DFT results

When AlNaCs2H6 (Fm-3m) is calculated with DFT-LDA, the volume is 14.5 Å³/atom.
When Hf2N2S (Immm) (-3.6% uniaxial strain along [010]) is calculated with HSE06 hybrid DFT, the calculated band-gap energy is 3.16 eV.
We ran DFT-LDA on Ga2NP (R3m) (+3% biaxial strain in the (0001) plane, other dimensions held) and found that its total energy per atom referenced to zero strain is 21.18 meV per atom and its mean biaxial stress (tension positive) is 6.873 GPa.
Measurements on unstrained SiTe2 (CdI2 type, P-3m1) find a density of 4.39 g/cm³ (pycnometry). When 1T-SiTe2 (-1% uniaxial strain along [11-20]) is calculated with r2SCAN+D3(BJ), the lattice parameter a is 3.788 Å, the lattice constant c is 6.741 Å, the ρ is 5.662 g/cm3, the average nearest-neighbor distance ⟨dNN⟩ is 2.703 Å, the shortest Si nearest-neighbour distance is 2.703 Å and the longest Si bond length in the first coordination shell is 2.715 Å.
When AlKSbH (R3m) is calculated with PBEsol+D4, the static relative permittivity is 9.9.
When TaCs3O2S2 (Imm2) is calculated with DFT (PBEsol), the formation energy is -1.79 eV per atom.
When KAgGeCl6 (F-43m) is calculated with DFT (PBEsol), the lowest zone-center optical phonon frequency (negative if imaginary) is -106.9 cm^-1.
When Hg2Zn2Se3Te (Cm) (-1.2% biaxial strain in the (001) plane) is calculated with DFT (PBEsol), the lowest zone-center optical phonon frequency (negative if imaginary) is 20.62 cm^-1.
When Cs3At2IBr3Cl3 (Cm) (on the lattice of Fr3At2IBr3Cl3) is calculated with HSE06 hybrid DFT, the calculated band-gap energy is 2.97 eV.
We ran HSE06 hybrid DFT on Pd6TaMg (P4/mmm) and found that its density of states within about 0.2 eV of the Fermi energy is 0.216 states/eV per atom.
We ran TM on Sc6Se3Te2O (C2/m) and found that its calculated band-gap energy is 0.00 eV.
When Zn4Li4As3P (Cm) is calculated with MACE-MPA-0+D3(BJ) (machine-learned potential), the shear sound speed (polycrystalline) is 2.446 km s⁻¹ and the ΘD (elastic) is 324.6 K.
When GaCl2Br (C2/m) (at 4.5 GPa) is calculated with sX-LDA, the calculated band-gap energy is 4.61 eV.
When AgPt (P63/mmc) is calculated with DFT (PBEsol), the density of states within about 0.2 eV of the Fermi energy is 0.410 states/eV per atom, the average Fermi velocity is 8.282 10⁵ m/s, the unscreened plasma energy averaged over polarisation directions is 6.922 eV, the basal-plane Drude plasma energy ħω_p is 7.597 eV, the ħω_p,c is 5.322 eV and the direction-averaged ρλ is 8.724 10⁻¹⁶ Ω m².
Measurements on YNbO4 (C2/c) find a volume of 12.22 Å³/atom (diffraction). We ran DFT (PBEsol) on tetragonal YNbO4 (I41/a) and found that its volume is 12.1 Å³/atom.
We ran HSE06 hybrid DFT on InK4I3Br2 (C2/m) and found that its calculated direct gap Eg,dir is 3.373 eV.
We ran r2SCAN meta-GGA on HfSnO3 (R3m) (remark: without LO-TO splitting) and found that its ω_max(Γ) is 602 cm^-1.
When HgSnSbBi (R3m) is calculated with MVS, the density of states within about 0.2 eV of the Fermi energy is 0.240 states/eV per atom and the average Fermi velocity is 4.860 10⁵ m/s.
When NiSiO3 (R-3) (-2.25% uniaxial strain along [0001]) is calculated with HSE06 hybrid DFT, the largest single-site spin moment (m_max) is 1.735 Bohr magnetons, the total energy per atom referenced to zero strain is 4.924 meV per atom and the tension-positive uniaxial stress is -8.041 GPa.
As measured, BeO (P42/mnm) at ambient pressure has a volume of 6.97 Å³/atom (diffraction). When BeO (P42/mnm) (at 2.5 GPa) is calculated with DFT (PBEsol), the volume is 7.1 Å³/atom.
We ran EAM (force field) on Cu3Ni2Ag (P6/mmm) and found that its volume is 14.0 Å³/atom.
When SnSi7Ge2 (Cm) is calculated with HSE06 hybrid DFT, the calculated band-gap energy is 0.77 eV.
When ZrTiS4Br4 (C2) is calculated with TASK (remark: doubtful), the CBM effective mass is 4.54 m_e.
We ran BEEF-vdW on AlNaSe2 (R-3m) and found that its B0 is 48 GPa.
We ran r2SCAN+SOC on Pt5MgP (P4/mmm) and found that its volume is 15.2 Å³/atom.
We ran PET-OMAD-S+D3(BJ) (machine-learned potential) on HfMgLi2Se4 (P2/m) and found that its G_VRH is 34.45 GPa, its Hill-averaged Young's modulus is 84.36 GPa, its ν (Hill average) is 0.224, its longitudinal sound speed in the polycrystalline material is 4.060 km s⁻¹, its shear sound speed (polycrystalline) is 2.421 km s⁻¹ and its ΘD (elastic) is 300.0 K.
When CaAu2GaAl (I-4m2) is calculated with DFT (PBEsol), the ρ(300 K) is 16.2 micro-ohm cm.
When Al2In4N5Sb (P3m1) is calculated with PET-MAD-S 1.6 (machine-learned potential), the C44 is 29.21 GPa, the ν (Hill average) is 0.357, the longitudinal sound speed in the polycrystalline material is 5.264 km s⁻¹, the shear sound speed (polycrystalline) is 2.486 km s⁻¹ and the ΘD (elastic) is 328.8 K.
We ran PBEsol+SOC on VSTe (P3m1) and found that its density of states within about 0.2 eV of the Fermi energy is 0.885 states/eV per atom, its largest single-site spin moment (m_max) is 1.125 Bohr magnetons and its magnitude of the largest atomic orbital magnetic moment is 0.013 Bohr magnetons.
When AlAuPd4 (P-1) is calculated with MACE-MPA-0 (machine-learned potential), the volume is 15.5 Å³/atom.
When InCd2NaS4 (I-42m) is calculated with DFT (PBEsol), the mean clamped-ion dielectric constant is 5.468 and the mean long-wavelength refractive index is 2.338.
When LaZn2S3 (P-3m1) is calculated with PET-OMat-S (machine-learned potential) (remark: doubtful: it relaxed to a cell whose proportions differ from the given one's by over 8%), the volume is 21.3 Å³/atom.